According to DFT-PBEsol, Bh-ordered PtCo has a heat of formation of 0.0 eV atom⁻¹. Experimentally, PtCo (P4/mmm) has a formation enthalpy of -25 kJ/mol, or -0.13 eV/atom (thermochemical compilation). At the DFT (LDA) level, Al2NP (P3m1, trigonal) (remark: without LO-TO splitting) shows a highest-frequency Γ mode without LO–TO splitting of 650 cm^-1. At the rigid-ion Morse (force field) level, calcium zirconium oxide (CaZrO3) (I4/mcm, tetragonal) shows a frequency of the lowest Γ-point optical mode (negative values denote imaginary frequencies) of -167.3 cm^-1. At the optB88-vdW level, BiGaSe2Te (R3m) shows a heat of formation of -0.3 eV atom⁻¹.